PET-OMAD-S+D3(BJ) (machine-learned potential) gives H5NBr2 (#44) (at 6 GPa) a lowest optical phonon at the zone centre (negative if imaginary) of 83.46 cm⁻¹.
B1WC gives Mg3BN3 (P4/mmm) (at 15 GPa) a volume of 9.5 Å³/atom. In the lab, Mg3BN3 (P63/mmc) at ambient pressure shows a volume of 12.46 Å³/atom (diffraction).